At the GGA-PBEsol level, a 2D sheet of HfSSe in P2/m, No. 10 (layer count 2) shows an electron affinity χ of 5.31 eV. At the PET-OMat-S (machine-learned potential) level, the RbKCl<sub>2</sub>(110) surface in P4/mmm, No. 123 (13.1 Å slab) shows a surface formation energy of 0.10 J/m2. At the GGA-PBEsol level, Y<sub>2</sub>TeSe in R-3m, No. 166 shows a density of states within about 0.4 eV of the Fermi energy of 0.434 states/eV per atom. According to HSE, a (100) film of ScIn3Te4 (about 8 Å thick, with Se for the outermost Te) has a calculated energy gap of 1.22 eV. According to MACE-MPA-0 (machine-learned potential), a neutral Li vacancy (V<sub>Li</sub>) (site 1 of 5) in Li<sub>5</sub>PCl<sub>2</sub> in P2/m, No. 10 (32-site supercell, all Δμ = 0 relative to the elemental phases) has a defect formation enthalpy ΔH<sub>f</sub> of 1.59 eV. At the r²SCAN+D3(BJ)-ATM level, trigonal ordered InTe₀.₂₅Se₀.₂₅S₀.₅ in P3m1, no. 156 shows a volume per atom of 29.6 Å^3/atom. According to SevenNet-l3i5 (machine-learned potential), FeCo<sub>6</sub> in R-3, No. 148 has a volume per atom of 11.1 Å^3/atom. At the GGA-PBE level, spinel Co<sub>2</sub>AlO<sub>4</sub> shows a net spin moment of 1.00 Bohr magnetons per atom. At the MACE-MPA-0 (machine-learned potential) level, a 2D sheet of ZrTaSnS<sub>6</sub> shows a formation energy of -0.96 eV per atom. According to GGA-PBE, the TaSi<sub>2</sub>C<sub>2</sub>Sn(11-20) surface in P3m1, No. 156 (6.2 Å slab) has an E<sub>vac</sub> − E<sub>VBM</sub> of 4.62 eV. At the GGA-PBEsol level, a neutral Si vacancy (site 9 of 11) in SnSi11 in Cm (36-atom cell, Si-rich) (remark: doubtful: it includes the strain energy of another functional's geometry) shows a defect formation enthalpy ΔH<sub>f</sub> of 3.46 eV. At the r²SCAN level, In<sub>3</sub>AlS<sub>6</sub> in R3, No. 146 shows a formation energy of -0.85 eV per atom. According to PET-OMAD-S (machine-learned potential), Sn<sub>7</sub>Si in P-43m, No. 215 has a volume per atom of 32.7 Å^3/atom. According to r²SCAN+rVV10, a (100) film of SrSnP (about 9 Å thick (on the ordered crystal's own axes), with Sb for the outermost Sn) has a density of states within about 0.2 eV of the Fermi energy of 0.442 states/eV per atom. At the GGA-PBE level, a substitutional Sn impurity at the Al site (Sn<sub>Al</sub>) (site 1 of 2) in InAl<sub>5</sub>N<sub>6</sub> in P31m, No. 157 (site fraction 1/15) shows a calculated largest gap near E<sub>F</sub> of 2.425 eV and a calculated gap between the highest occupied and lowest unoccupied levels of 0.000 eV. According to r²SCAN+D4, a sheet of LiOH in P4/nmm (1 layer) has an E<sub>vac</sub> − E<sub>VBM</sub> of 5.42 eV. At the GGA-PBE level, a substitutional Ga impurity at the Ta site (Ga<sub>Ta</sub>) (site 2 of 2) in tantalum carbide in P6<sub>3</sub>mc, No. 186 (site fraction 1/16) shows a cell parameter a of 3.441 angstrom, a cell parameter along the c axis of 10.95 angstrom, an avg. dopant–NN distance (4 neighbors) of 2.072 angstrom and a change in average atomic volume of -0.345 %. At the MACE-MPA-0 (machine-learned potential) level, the EuCd<sub>2</sub>As<sub>2</sub>(0001) surface in P-3m1, No. 164 (21.3 Å slab) shows a surface formation energy of 0.46 J/m2. At the revPBE level, Ta substituting for Hf in HfO2 in P42/nmc (1 in 8) (remark: doubtful: it includes the strain energy of another functional's geometry) shows a ΔE<sub>sub</sub> of 3.42 eV. At the r²SCAN+rVV10 level, the GeSi<sub>3</sub>(11-20) surface in R3m, No. 160 (7.8 Å film with H-terminated surfaces) shows an electron affinity χ of 3.40 eV. According to GGA-PBE, a 2D sheet of CdI2-type hafnium diselenide (layer count 3) has an E<sub>vac</sub> − E<sub>VBM</sub> of 5.71 eV. According to SevenNet-0+D3(BJ) (machine-learned potential), a neutral Se vacancy (V<sub>Se</sub>) (next to 3 Ti) in TiSn<sub>2</sub>S<sub>4</sub>Se<sub>2</sub> in P3m1, No. 156 (36-site supercell, all Δμ = 0 relative to the elemental phases) has a defect formation enthalpy ΔH<sub>f</sub> of 1.91 eV. At the GGA-PBEsol level, ScCu<sub>2</sub>AlO<sub>4</sub> in C2/m, No. 12 shows a cell parameter a of 11.41 angstrom, a b lattice parameter of 3.025 angstrom and a cell parameter along the c axis of 5.293 angstrom. According to PBE+D3(BJ), a sheet of SbGaSe2Te in R3m (2 layers) has a mean distance to the closest neighbouring atom of 2.763 angstrom, a z<sub>max</sub> − z<sub>min</sub> of the atomic positions of 16.09 angstrom and a mean spacing of neighbouring layers of 9.467 angstrom. At the GGA-PBEsol level, the MgAl<sub>2</sub>(100) surface in Cmcm, No. 63 (8.3 Å slab) (remark: doubtful: it includes the strain energy of another functional's geometry) shows a surface formation energy of 0.96 J/m2. At the GGA-PBEsol level, a neutral Al vacancy (V<sub>Al</sub>) in In<sub>2</sub>AlP<sub>3</sub> in P3m1, No. 156 (24-atom supercell) shows a mean radial shift ⟨Δr⟩ of the defect's first neighbours (negative if inward) of -0.134 angstrom and a maximum host-atom displacement of 0.469 angstrom. At the WC level, the (100) surface of HfSiTe in P4/nmm (5.5 Å film) (remark: doubtful: it includes the strain energy of another functional's geometry) shows a surface formation energy of 1.57 J/m2. At the MACE-MPA-0 (machine-learned potential) level, LiNbO3-type lithium tantalate shows an elastic tensor component C<sub>44</sub> of 86.71 GPa, a ν (Hill average) of 0.214, a polycrystalline longitudinal sound velocity of 5.635 km s⁻¹, a transverse acoustic velocity v<sub>T</sub> in polycrystalline form of 3.400 km s⁻¹ and a Debye temperature from elastic constants of 505.4 K. Experimentally, it has a C44 of 95.2 GPa (at constant electric field, at about 296 K, from ultrasonic velocities, on a single crystal), a Poisson's ratio of 0.207 (trigonal, 298 K, Hill average of single-crystal elastic constants), a longitudinal speed of sound of 6.19 km/s (acoustic velocity for backward Brillouin scattering), a transverse speed of sound of 3.514 km/s (trigonal, 298 K, Hill average of single-crystal elastic constants) and a Debye temperature of 452 K (single crystal, diffraction). At the HSE06@PBE level, the zinc metastannate(001) surface in C2/m, No. 12 (5.9 Å slab) shows a calculated E<sub>g</sub> (direct) of 3.660 eV. As measured, bulk ZnSnO3 (R-3) has an optical gap of 3.7 eV (at an unstated temperature, by optical absorption). At the PET-OMAD-S (machine-learned potential) level, WTiS<sub>4</sub> in Imma, No. 74 shows a volume per atom of 17.4 Å^3/atom. At the GGA-PBEsol level, InGa<sub>5</sub>As<sub>2</sub>P<sub>4</sub> in P1, No. 1 shows a formation energy of -0.33 eV per atom. According to PBE0, tin nitride in P31c, No. 159 has a calculated largest gap near E<sub>F</sub> of 2.027 eV and a calculated gap between the highest occupied and lowest unoccupied levels of 2.027 eV. In the lab, Sn3N4 (γ, spinel, Fd-3m) shows a band gap of 1.55 eV.